Computed values

intermetallic TaTiW2 in Fm-3m, #225 was studied in PET-MAD-S 1.6 (machine-learned potential), where its V/N equals 16.5 Å³/atom.
AgPAsN in C2, #5 was studied in r²SCAN, where its V/N equals 16.7 Å³/atom.
intermetallic RhAuCu4 in Pmmm, #47 was studied in vdW-DF3-opt1, where its V/N equals 12.9 Å³/atom.
Within PET-OMat-S (machine-learned potential), magnesium zinc oxide (MgZn3O4) in Pm, #6 (ε_[001] = +0.75%, uniaxial) is found to have a V/N of 12.4 Å³/atom.
Co3GeSi in Cmcm, #63 (ferromagnetically ordered) was studied in PBEsol, where its V/N equals 11.6 Å³/atom.
Within PET-OMat-S (machine-learned potential), intermetallic Mg3Y4Ga in P4/mmm, #123 (biaxially strained by +3% in the (001) plane) is found to have a V/N of 26.8 Å³/atom.
C7H8O2Se in P-1, #2 was studied in r2SCAN+D3(BJ), where its V/N equals 9.8 Å³/atom.
Within r²SCAN, hafnium niobium oxide (HfNbO4) in I-4m2, #119 is found to have a V/N of 13.5 Å³/atom.
Within PBEsol, La3ScBiSb3 in Amm2 is found to have a V/N of 31.7 Å³/atom.
copper oxide (CuO2) in R-3m, #166 was studied in LDA, where its V/N equals 9.3 Å³/atom. In experiments on CuO2 (Fmmm), the volume is 18.93 Å³/atom (diffraction).
Within PBEsol, CrB-type VB (ε_[010] = -3%, uniaxial) is found to have a V/N of 8.7 Å³/atom. In the lab, unstrained VB (Cmcm) shows a volume of 9.16 Å³/atom (295 K, diffraction).
WNbTaHfC4 in Cm, #8 was studied in HSE06, where its V/N equals 11.1 Å³/atom.